Simulation summary

CsCl-type CsBr (Pm$\bar{3}$m) was studied in rev-vdW-DF2, where its c$_{33}$ equals 31.6 GPa, its c$_{44}$ equals 9.6 GPa and its c$_{66}$ equals 9.6 GPa. As measured, it has a C44 of 7.5 GPa (CsCl structure, single crystal, 298 K, adiabatic, ultrasonic).
Li2ZnSnSe4 (Pc) was studied in HSEsol, where its calculated band gap equals 2.6 eV. In the lab, it shows a band gap of 2.0 eV (powder, diffuse reflectance).
Within revPBE+D3, manganese tungstate (MnWO₄) (P2/c) (remark: D3 may have made this false; the highest of several in any direction) is found to have a longitudinal optical phonon frequency at the Γ point of 800 1/cm.
Within r2SCAN+D4, wolframite InTaO$_{4}$ (P2/c) is found to have an isotropic shear modulus of 76.9 GPa, a polycrystalline Young's modulus E of 203 GPa, an isotropic Poisson's ratio of 0.323, a c$_{11}$ of 276 GPa, a c$_{12}$ of 160 GPa and a c$_{13}$ of 159 GPa.
tetragonal Cs$_{2}$Ag$_{2}$TiS$_{4}$ (P4$_{2}$/mcm) was studied in revTPSS, where its formation energy from the elements equals -1.0 eV per atom.
hexagonal perovskite Ba$_{5}$Ta$_{4}$O$_{15}$ was studied in DFT-HSE06, where its static dielectric constant κ equals 43. Measurements on it find a static permittivity of 28 (powder, microwave resonator).
Within DFT-HSE06, Eu3Sb4S9 (Pnma) (on the r2SCAN structure) is found to have a calculated smallest direct band-gap energy E$_{g}$,dir of 0.49 eV.
Within r2SCAN0, perovskite KMgF3 (Pm-3m) is found to have a calculated band gap of 11.1 eV.